ZrIr6Al in P4/mmm (under uniaxial strain of -1% in the [001] direction) was studied in r2SCAN+SOC, where its volume equals 15 Å³/atom.
Within r²SCAN, W4Ir2PtAg in Pmm2 (+1% equibiaxial strain in (001)) is found to have a volume of 15 Å³/atom.
Within MS1, Zn2PbSe4 in I-42m is found to have a volume of 27 Å³/atom.
Within optPBE-vdW, chalcopyrite cadmium tin diarsenide (under uniaxial strain of +1% in the [100] direction) is found to have a volume of 30 Å³/atom.
Within SCAN+rVV10, Rb4TeSSe4 in Cm (+0.8% equibiaxial strain in (100)) is found to have a volume of 34 Å³/atom.
Within DFT-LDA, L12 FePd3 in Pm-3m is found to have a volume of 14 Å³/atom.
Within GGA-PBEsol, MnFe3Ni12 in P4/mmm (+0.5% uniaxial strain along [110]) is found to have a volume of 11 Å³/atom.
Within r2SCAN+D3(BJ), CO2-III in Cmce is found to have a volume of 14 Å³/atom. Experimentally, CO2 (Pa-3) has a volume of 14.82 Å³/atom (150 K, diffraction).
TaTi2C in Cmmm was studied in r²SCAN, where its volume equals 14 Å³/atom.
Within r2SCAN+D3(BJ), C24H16 in P21 (remark: doubtful: the cell isn't fully relaxed) is found to have a volume of 9 Å³/atom. Measurements on C24H16 (P21) find a volume of 9.31 Å³/atom (293 K, diffraction).
Within r²SCAN, MnFe3Te4 in P-42m is found to have a volume of 27 Å³/atom.
LaNiO6I in P312 was studied in CHGNet 0.3.0 (machine-learned potential), where its volume equals 14 Å³/atom.
K2MnGeF6 in R-3 (-2% equibiaxial strain in (0001)) was studied in HSE, where its volume equals 16 Å³/atom.
φ-AgIn2 (under uniaxial strain of +0.5% in the [110] direction) was studied in MACE-MPA-0 (machine-learned potential), where its volume equals 23 Å³/atom. Experimentally, unstrained AgIn2 (I4/mcm) has a volume of 22.17 Å³/atom (diffraction).
Within HSE06+D3, C10H14MgN4O8 in P-1 (+1.5% equibiaxial strain in (001)) is found to have a volume of 9 Å³/atom. Experiment gives unstrained C10H14MgN4O8 (P-1) a volume of 9.69 Å³/atom (293 K, diffraction).
CrWB8 in Pmn21 was studied in PET-OMat-S (machine-learned potential), where its volume equals 8 Å³/atom.
Within optB88-vdW, delta-AuSn is found to have a volume of 25 Å³/atom. Experimentally, it has a volume of 22.35 Å³/atom (diffraction).
Within GGA-PBEsol, YAu4Ag2 in I4/mmm (-2% biaxial strain in the (001) plane) is found to have a volume of 18 Å³/atom.
Cr2GaN in R3m (FM state) was studied in SOGGA, where its volume equals 11 Å³/atom.
Within MACE-MPA-0 (machine-learned potential), Ti2Rh2MgZn in C2/m is found to have a volume of 16 Å³/atom.
Hf2S2TeSe in Imm2 was studied in PET-MAD-S 1.6 (machine-learned potential), where its volume equals 26 Å³/atom.
MgGeSbAs in C2 was studied in GGA-PBEsol, where its volume equals 28 Å³/atom.
Ba2Si3O8 in P21 was studied in r2SCAN+D3(BJ)-ATM, where its volume equals 16 Å³/atom. Experimentally, Ba2Si3O8 (P21) has a volume of 15.67 Å³/atom (diffraction).
Within HISS, NiAu4Cu3 in Pmmm (remark: doubtful: it relaxed to a cell whose proportions differ from the given one's by over 8%) is found to have a volume of 15 Å³/atom.
IrPtRh4Ni2Al8 in Imm2 (-1.5% uniaxial strain along [001]) was studied in MACE-MPA-0 (machine-learned potential), where its volume equals 13 Å³/atom.
Within rVV10, C6H5NS3 in P21/m (at 1 GPa) is found to have a volume of 12 Å³/atom.
Within r2SCAN+D4, C2H8ClN5O in P-1 (-3% uniaxial strain along [001]) is found to have a volume of 9 Å³/atom. Experiment gives unstrained C2H8ClN5O (P-1) a volume of 9.67 Å³/atom (120 K, diffraction).
Within r²SCAN, BeCd6S7 in R3 is found to have a volume of 23 Å³/atom.
AgCu2Sb4 in R-3m was studied in PET-OMat-S (machine-learned potential), where its volume equals 23 Å³/atom.
MoRu3Ni2 in Amm2 (under uniaxial strain of -2% in the [100] direction) was studied in GGA-PBEsol, where its volume equals 13 Å³/atom.
Pd3Sb4 in C2/m (pressurized to 7.5 GPa) was studied in optB88-vdW, where its volume equals 21 Å³/atom.
La2Ir3CuGa4 in P-4m2 was studied in r²SCAN, where its volume equals 19 Å³/atom.